We ran PET-OMat-S (machine-learned potential) on B2 FeV and found that its average volume per atom is 11.9 A^3/atom. In experiments on FeV (Pm-3m), the volume is 12.32 Å³/atom (diffraction). We ran DD-RSH-CAM on MgNb2O6 (space group C2/m) and found that its theoretical E_g^dir is 6.916 eV. Measurements on MgNb2O6 (Pbcn) find an optical gap of 4.2 eV (single crystal, 15 K, optical absorption edge). When Hf2W3CN4 (space group P3m1) is calculated with r²SCAN, the ρ is 14.98 g/cm³, the average nearest-neighbor distance is 2.194 Å, the lattice constant a is 2.947 Å, the c is 14.39 Å and the average distance from the Hf site to its 6 nearest neighbors is 2.290 Å. We ran AM05 on intermetallic ScPtPd2 (space group P4/mmm) (at 5 gigapascals) and found that its N(E) within ~0.2 eV of E_F is 0.743 states/eV per atom and its average v_F is 3.635 10⁵ m/s. We ran HSE on intermetallic CaIrRh (space group Imma) (lattice parameters set to SrIrRh values) and found that its N(E) within ~0.2 eV of E_F is 0.556 states/eV per atom. When intermetallic CdHfZn4 (space group P6/mmm) is calculated with GGA-PBEsol, the N(E) within ~0.2 eV of E_F is 0.297 states/eV per atom, the Voigt–Reuss–Hill shear modulus is 41.26 GPa, the Young's modulus (Voigt–Reuss–Hill average) is 108.0 GPa, the elastic stiffness c11 is 194.0 GPa, the elastic stiffness c12 is 57.00 GPa and the elastic stiffness c13 is 48.52 GPa. When intermetallic Ti2Rh (space group I4/mmm) (under biaxial strain of +1% in the (100) plane) is calculated with GGA-PBEsol, the N(E) within ~0.2 eV of E_F is 0.491 states/eV per atom, the average v_F is 3.999 10⁵ m/s, the energy difference ΔE with respect to the unstrained lattice is 2.778 meV/atom and the mean biaxial stress (tension positive) is 2.971 GPa. We ran r²SCAN on AlGaSSe2 (space group Cc) and found that its ρ is 3.462 g/cm³, its average nearest-neighbor distance is 2.297 Å, its lattice constant a is 9.899 Å, its length of lattice vector b is 9.880 Å, its c is 7.486 Å and its lattice angle β of the conventional cell is 131.3 °. We ran mTASK on Ca4AsS2Cl (space group I4/mmm) and found that its orientationally averaged effective hole mass (harmonic average) is 0.668 m₀. When ordered Cd0.25Zn0.75S (space group R3m) (at 3 gigapascals) is calculated with HSE, the theoretical E_g^dir is 2.795 eV. In the lab, Cd0.25Zn0.75S (alloy, P63mc) shows a band gap of 3.2 eV (film, optical absorption). We ran LDA on Ga4SeTe5 (space group R-3m) (on the lattice of Sb4SeTe5) and found that its N(E) within ~0.2 eV of E_F is 0.637 states/eV per atom. We ran GGA-PBEsol on NaFeO6Cl (space group P312) and found that its bulk modulus K is 73 GPa. When the strontium calcium magnesium antimonide SrCa2Mg6Sb6 (space group P-31m) is calculated with BLYP, the average volume per atom is 30.7 A^3/atom. When intermetallic RuCuAl4 (space group R-3m) is calculated with rMS-RPBEl, the N(E) within ~0.2 eV of E_F is 0.367 states/eV per atom. We ran GGA-PBEsol on CdInGaSe2Te2 (space group C2) (-1.2% [001] uniaxial strain) (remark: without LO-TO splitting) and found that its ω_max(Γ) is 235 cm-1. When intermetallic CaPt3ZnAl (space group P2/m) is calculated with vdW-DF, the theoretical E_gap is 0.00 eV.